DFT results

TaNbMo2C2 (P3m1, no. 156); DFT-PBE; density of states within about 0.4 eV of the Fermi level 0.403 states/eV per atom
WMo7N8 (Pmm2), neutral N vacancy (site 4 of 4), 32-atom cell; DFT (r2SCAN); density of states within about 0.4 eV of the Fermi level 0.393 states/eV per atom
BiRuO3 (R3c, no. 161); DFT (r2SCAN) (remark: doubtful); density of states within about 0.4 eV of the Fermi level 0.606 states/eV per atom
W3MoS4Te4 (Pm, no. 6), point defect As_S (site 2 of 4), 1/8 substitution; r²SCAN+D3(BJ); density of states within about 0.4 eV of the Fermi level 0.235 states/eV per atom
TaNbN2 (Imm2, no. 44); DFT-PBE; density of states within about 0.4 eV of the Fermi level 0.089 states/eV per atom
Ti2CN (R-3m, no. 166), point defect P_N, dopant: P, 14.3%; DFT-PBEsol; density of states within about 0.4 eV of the Fermi level 0.322 states/eV per atom
SnCuPF (P4/mmm, no. 123), neutral point defect V_P, supercell of 32 atoms; DFT-PBEsol; density of states within about 0.4 eV of the Fermi level 0.173 states/eV per atom
Sn4As3P (Pm-3m); DFT-PBE; density of states within about 0.4 eV of the Fermi level 0.365 states/eV per atom
TaSiC2 (R3m, no. 160); DFT-PBE; density of states within about 0.4 eV of the Fermi level 0.336 states/eV per atom
Nb2WMoS8 (Pmm2, no. 25), point defect Ta_Mo, 1/4 substitution; PBE+D3(BJ) (remark: doubtful); density of states within about 0.4 eV of the Fermi level 0.459 states/eV per atom
CoPd3N (P4/mmm, no. 123); DFT-PBE; density of states within about 0.4 eV of the Fermi level 1.165 states/eV per atom; spin polarisation near the Fermi level -27.39 %; largest spin moment on one atom 1.224 μB
TaRu (R-3m, no. 166); DFT-PBE; density of states within about 0.4 eV of the Fermi level 1.096 states/eV per atom
ZrMoS4 (P-6m2, no. 187), point defect I_S (next to 3 Zr), biaxial ε_∥ = -1.6% on (0001), doping level 1/16; PBE+D3(BJ); density of states within about 0.4 eV of the Fermi level 0.244 states/eV per atom
CoPd (P4/mmm); rSCAN; density of states within about 0.4 eV of the Fermi level 0.889 states/eV per atom; spin polarisation near the Fermi level -72.74 %; largest spin moment on one atom 2.120 μB; energy of mixing from Pd and Co in the Fm-3m structure 52.98 meV/atom; vs observed: CoPd (alloy, Fm-3m): ordered moment = 2 μB (for Co, neutron diffuse scattering)
tetragonal diplatinum silicide, point defect Ge_Si, 1/8 substitution; DFT-PBE; density of states within about 0.4 eV of the Fermi level 0.280 states/eV per atom
Si2CGe (Pmn2_1, no. 31), point defect P_C, dopant: P, 12.5%; DFT-PBE; density of states within about 0.4 eV of the Fermi level 0.106 states/eV per atom
TiNb5C3N3 (Cm); DFT (r2SCAN); density of states within about 0.4 eV of the Fermi level 0.365 states/eV per atom
WTaS2Se2 (P3m1, no. 156), neutral point defect Se_Ta, supercell of 24 atoms; PBE+D3(BJ); density of states within about 0.4 eV of the Fermi level 0.185 states/eV per atom
HfNbC2 (Pmmm, no. 47), point defect Zr_Hf, +0.8% equibiaxial strain in (100) ∥ cubic {110}, replacing 1 in every 8; DFT (LDA); density of states within about 0.4 eV of the Fermi level 0.291 states/eV per atom
W2MoCrN4 (P-3m1, no. 164), point defect P_N (next to 3 Cr and 3 W), 1/16 substitution; DFT-PBEsol (remark: doubtful); density of states within about 0.4 eV of the Fermi level 0.478 states/eV per atom; spin polarisation near the Fermi level 4.12 %; net spin moment of the cell 0.695 μB; largest spin moment on one atom 2.074 μB
AlIn5N2As3Sb (P1); DFT (r2SCAN); density of states within about 0.4 eV of the Fermi level 0.078 states/eV per atom
GeAlAsSe (P4/mmm, no. 123), neutral point defect As_Ge, supercell of 32 atoms; DFT-PBE; density of states within about 0.4 eV of the Fermi level 0.238 states/eV per atom
TiNiSi4 (R-3m, no. 166); SCAN; density of states within about 0.4 eV of the Fermi level 0.317 states/eV per atom
MnFeNi6 (P4/mmm, no. 123), point defect Li_Ni (next to 4 Mn and 8 Ni), biaxial ε_∥ = -2% on (001), 16.7% Li; DFT-PBE; density of states within about 0.4 eV of the Fermi level 0.769 states/eV per atom; spin polarisation near the Fermi level -24.93 %; net spin moment of the cell 9.079 μB; largest spin moment on one atom 3.320 μB
SnSi3C2Ge2 (P3m1, no. 156); DFT-PBE; density of states within about 0.4 eV of the Fermi level 0.093 states/eV per atom
Nb6AlAs (Pm-3, no. 200); rev-vdW-DF2 (remark: doubtful); density of states within about 0.4 eV of the Fermi level 0.973 states/eV per atom
Si4Ge3Sn (Cm, no. 8); DFT-PBE; density of states within about 0.4 eV of the Fermi level 0.104 states/eV per atom
Bi2Se (P-3m1, no. 164); DFT-PBEsol; density of states within about 0.4 eV of the Fermi level 0.529 states/eV per atom
orthorhombic palladium monosilicide, neutral point defect Pd_i, supercell of 32 atoms; DFT-PBEsol; density of states within about 0.4 eV of the Fermi level 0.270 states/eV per atom
fcc silver, neutral point defect C_i, supercell of 27 atoms; rev-vdW-DF2 (remark: doubtful); density of states within about 0.4 eV of the Fermi level 0.317 states/eV per atom
GaAlNAs (P3m1, no. 156); DFT (r2SCAN) (remark: doubtful); density of states within about 0.4 eV of the Fermi level 0.070 states/eV per atom
MoNiSi (F-43m); DFT-PBE; density of states within about 0.4 eV of the Fermi level 1.000 states/eV per atom; spin polarisation near the Fermi level 18.76 %; largest spin moment on one atom 1.095 μB